Ni3Si (Pm-3m): calculated and measured properties

Thermal expansion at 300 K: calculated: PET-OMAD-S (machine-learned potential) 10.28 10⁻⁶/K; DFT (r2SCAN) 11.1 10⁻⁶/K; r2SCAN, quasi-harmonic to first order 11.1 10⁻⁶/K; DFT (PBEsol) 10.7 10⁻⁶/K | experiment: 9 10⁻⁶/K (293 to 643 K)
Lattice thermal conductivity at 300 K: calculated: DFT (r2SCAN) 12 W/(m K) | experiment: 18.2 W/(m K) (thermal conductivity, 293 K)
Lattice constant a: calculated: r2SCANh 3.451 Å; DFT (r2SCAN) 3.465 Å; r2SCAN+D3 3.447 Å; revPBE 3.526 Å; DFT (PBE) 3.506 Å; vdW-DF-cx 3.472 Å; hybrid DFT (HSE06) 3.462 Å; OFR2 3.461 Å; rVV10 3.524 Å; DFT (LDA) 3.428 Å; vdW-DF3-opt2 3.487 Å; optB86b-vdW 3.487 Å; PBE0 3.459 Å; DFT (PBEsol) 3.461 Å | experiment: 3.5 Å (L1_2); 3.507 Å (Cu3Au type); 3.504 Å (Cu3Au type); 3.506 Å